Simulation summary

- rhombohedral sodium azide, P = 6 GPa: PBEsol (remark: without LO-TO splitting) ω_max(Γ) 2327 cm⁻¹
- θ-TaN (space group P-6m2): PBEsol (remark: without LO-TO splitting) ω_max(Γ) 555 cm⁻¹
- orthorhombic VTiSi4 (space group F222): PET-OMat-S (machine-learned potential) (remark: without LO-TO splitting) ω_max(Γ) 455 cm⁻¹
- tetragonal Ti2NbCN2 (space group I4/mmm): PET-OMat-S (machine-learned potential) (remark: without LO-TO splitting) ω_max(Γ) 616 cm⁻¹
- rock-salt sodium fluoride, uniaxial strain ∥ [110]: -1%: PBEsol (remark: without LO-TO splitting) ω_max(Γ) 255 cm⁻¹ [expt.: unstrained NaF (Fm-3m): highest zone-centre phonon = 250.5 cm⁻¹]
- trigonal CaAl2Ga2 (space group P-3m1): PET-OMAD-S (machine-learned potential) (remark: without LO-TO splitting) ω_max(Γ) 258 cm⁻¹
- ThCr2Si2-type SrCo2Si2 (space group I4/mmm): PBEsol (remark: without LO-TO splitting) ω_max(Γ) 400 cm⁻¹
- B1 hafnium carbide, P = 16 GPa: PBE (remark: without LO-TO splitting) ω_max(Γ) 482 cm⁻¹
- trigonal Ga2PN (space group P3m1): PBEsol (remark: without LO-TO splitting) ω_max(Γ) 562 cm⁻¹
- cubic antiperovskite K3BrO: PBEsol (remark: without LO-TO splitting) ω_max(Γ) 246 cm⁻¹
- hexagonal titanium monosulfide (space group P-6m2): PET-OMAD-S (machine-learned potential) (remark: without LO-TO splitting) ω_max(Γ) 391 cm⁻¹
- trigonal SrMg2As2 (space group P-3m1): PET-OMAD-S (machine-learned potential) (remark: without LO-TO splitting) ω_max(Γ) 263 cm⁻¹
- cubic LiCu2Ge (space group Fm-3m): PBEsol (remark: without LO-TO splitting) ω_max(Γ) 411 cm⁻¹
- beta-Sn (space group I41/amd), +4.5% biaxial strain in the (001) plane: GFN1-xTB (tight binding) (remark: without LO-TO splitting) ω_max(Γ) 173 cm⁻¹ [expt.: unstrained Sn (β-Sn, I41/amd): highest zone-centre phonon = 132.5 cm⁻¹ (Γ5 mode, neutron scattering)]
- 3C-SiC (space group F-43m), at 15 GPa: PET-MAD-S 1.6 (machine-learned potential) (remark: without LO-TO splitting) ω_max(Γ) 819 cm⁻¹ [expt.: SiC (3C (zinc blende), F-43m) at ambient pressure: highest zone-centre phonon = 797.5 cm⁻¹ (292 K, FTIR reflectance)]
- tetragonal TiTaNbC3 (space group I4mm): PET-OMat-S (machine-learned potential) (remark: without LO-TO splitting) ω_max(Γ) 666 cm⁻¹